First-principles data

LiMgPdSn-type AlCoMnNi was studied in hybrid DFT (HSE06) (remark: without LO-TO splitting), where its highest zone-center phonon frequency equals 319 cm-1.

Within DFT (r2SCAN), cesium zirconium chloride (Cs₂ZrCl₆) in P3̄m1 is found to have a volume of 31.4 Å³/atom. Experiment gives Cs2ZrCl6 (Fm-3m) a volume of 31.50 Å³/atom (diffraction).

Mn2InGa in P4/mmm (on the lattice of Ti2InGa) was studied in DFT (LDA), where its density of states within about 0.2 eV of the Fermi level equals 0.707 states/eV per atom, its mean Fermi velocity equals 3.225 10⁵ m/s, its spin polarisation near the Fermi level equals -22.23 % and its largest spin moment on one atom equals 2.915 μB.

Within DFT (PBEsol), Fr2CuCl5 in P4/mmm is found to have a net magnetic moment of 0.07 μB/atom.

C40 vanadium disilicide was studied in PBEsol+SOC, where its density of states within about 0.2 eV of the Fermi level equals 0.583 states/eV per atom.

CdMn₄Nb in F4̄3m was studied in DFT (PBEsol), where its volume equals 12.8 Å³/atom.

Within rev-vdW-DF2, silicon telluride (Si₂Te₃) in R3̄m is found to have a volume of 26.1 Å³/atom.

Within DFT (LDA), Mo₅Ta₃ in P4mm (remark: doubtful: it includes the strain energy of another functional's geometry) is found to have a formation energy of -0.11 eV/atom.

rubidium niobate (RbNbO₃) in P4mm was studied in DFT (r2SCAN), where its volume equals 16.2 Å³/atom. Experimentally, RbNbO3 (P-1) has a volume of 17.27 Å³/atom (diffraction).

FeLa₂LiO₆ in R3̄ was studied in DFT (r2SCAN) (remark: not the ground state), where its net magnetic moment equals 0.30 μB/atom.

Within TM, PPt₄Si in R3̄m is found to have a volume of 15.3 Å³/atom.

Within hybrid DFT (HSE06), Ga₃InP₂Sb₂ in P4̄m2 (-2% biaxial strain in the (001) plane) is found to have a calculated band gap of 0.78 eV.

C₆CdCs₂FeN₆ in Fm3̄m (at 4 GPa) was studied in M11, where its calculated smallest direct gap equals 10.55 eV.

K₃RbS₂ in P4̄m2 was studied in DFT (PBEsol), where its volume equals 34.2 Å³/atom.

Within DFT (PBEsol), MoRu3RhAl3 in Amm2 is found to have a phonon-limited resistivity at 300 K of 29.9 μΩ cm.

CdZn3W4O16 in P2 was studied in r2SCAN+D3(BJ)-ATM, where its mean electron effective mass equals 1.58 m_e.

In2CdF4 in I4/mmm (+2.4% biaxial strain in the (001) plane) was studied in hybrid DFT (HSE06), where its calculated smallest direct gap equals 1.887 eV.

Within DFT (r2SCAN), Li4SrAs2 in R-3m is found to have a volume of 19.1 Å³/atom.

Within r2SCAN+D3(BJ), ScSb3Se6 in R3m is found to have a hole mass (harmonic mean over directions) of 0.618 m_e.

Within DFT (PBEsol), N₆Ta₃TiV₂ in P6̄ is found to have a bulk modulus of 295 GPa.

KS₃Sn in P1̄ (-4.5% biaxial strain in the (001) plane) was studied in RS-DDH, where its calculated smallest direct gap equals 2.977 eV.

Within hybrid DFT (HSE06), rock salt zinc oxide in Fm3̄m is found to have a calculated band gap of 2.52 eV. In the lab, ZnO (phase not stated) shows a band gap of 3.2 eV (near room temperature).

NiPdSi₂ in P4/mmm was studied in DFT (r2SCAN), where its density equals 7.390 g/cm³, its mean distance to the nearest neighbour equals 2.491 Å, its lattice constant a equals 2.770 Å, its lattice constant c equals 6.479 Å and its mean distance from the Si site to its 13 nearest neighbours equals 2.642 Å.

Within AM05, Al₄Co₂Rh in R3̄m is found to have a volume of 13.2 Å³/atom.

Within r2SCAN+D3(BJ), PtS₆SnZr in Cm is found to have a formation energy of -0.96 eV/atom.

Within hybrid DFT (HSE06), CuInNi₂ in I4̄m2 is found to have a density of states within about 0.2 eV of the Fermi level of 0.367 states/eV per atom and a mean Fermi velocity of 7.950 10⁵ m/s.

NbZn2Ga in P4/mmm (-2.25% uniaxial strain along [100]) was studied in BEEF-vdW, where its volume equals 15.4 Å³/atom.

Within PBE0-1/3, Mg₅S₄Te in I4̄m2 (remark: without LO-TO splitting) is found to have a highest zone-center phonon frequency of 395 cm-1.

Ti4NiPd in P4/mmm was studied in DFT (PBEsol), where its elastic constant C33 equals 185.1 GPa, its elastic constant C44 equals 87.24 GPa, its Poisson's ratio (Hill average) equals 0.319, its longitudinal speed of sound in a polycrystal equals 6.008 km/s, its transverse speed of sound in a polycrystal equals 3.096 km/s and its elastic Debye temperature equals 420.1 K.

NbRbSe₄Tl₂ in I4̄2m was studied in r2SCAN+rVV10, where its formation energy equals -0.89 eV/atom.

BaCo₂Si₂ in I4/mmm was studied in WC, where its density of states within about 0.2 eV of the Fermi level equals 0.391 states/eV per atom.

AuMg₄Pd₂Rh in R3̄m (-1% uniaxial strain along [0001]) was studied in DFT (r2SCAN), where its volume equals 15.7 Å³/atom.